First-principles data

Task: estimate the PBE+D3 result for ZnBi2B2O7 (Pba2, #32) (remark: of the electrons alone, at long wavelengths).
Answer: optical refractive index 2.16 and optical birefringence 0.0765

Task: estimate the r²SCAN+rVV10 result for Pb4Ga4GeS12 (P-421c).
Answer: heat of formation -0.7 eV per atom

Q: What does vdW-DF3-opt2 give for perovskite CuKF3 (I4/mcm, #140)?
A: The calculated smallest direct band-gap energy Eg,dir is 0.18 eV.

Q: What does DFT-PBEsol give for La10OSe14 (I4_1/acd, #142)?
A: The a is 15.761 Å and the cell parameter along the c axis is 20.820 Å.
In the lab, it shows a = 15.888, c = 21.014 Å (153 K, diffraction).

Task: estimate the PBE0 result for Mn2SrAs2 (P-3m1, #164).
Answer: a 4.342 Å and cell parameter along the c axis 7.315 Å
In the lab, Mn2SrAs2 (P-3m1) shows a = 4.296, c = 7.3 Å (trigonal CaAl2Si2-type, 300 K, hexagonal setting, powder XRD Rietveld).

Task: estimate the PBE+D3 result for antifluorite Na2S (Fm-3m, #225).
Answer: heat of formation -1.1 eV per atom
As measured, Na2S (Fm-3m) has a formation enthalpy of -372 kJ/mol (cubic, 298 K).

Task: estimate the r²SCAN+rVV10 result for D8₈ Mn5Si3.
Answer: magnetic moment per atom 1.7 μB/atom

Task: estimate the BLYP result for beta-Ge3N4.
Answer: calculated bandgap energy 1.5 eV